| compound | space group | functional | V/N [Å3/atom] | measured |
|---|---|---|---|---|
| EuRh3B | Pm-3m | r2SCAN+rVV10 | 14.8 | volume 14.69 Å³/atom (diffraction) |
| RbAsH2 | Pmmn | r2SCAN+rVV10 | 23.6 | - |
| MgSnAsP | I2_12_12_1 | r2SCAN meta-GGA | 26.2 | - |
| Sr2Ge | Fm-3m | r2SCAN meta-GGA | 37.2 | Sr2Ge (Pnma): volume 33.67 Å³/atom (diffraction) |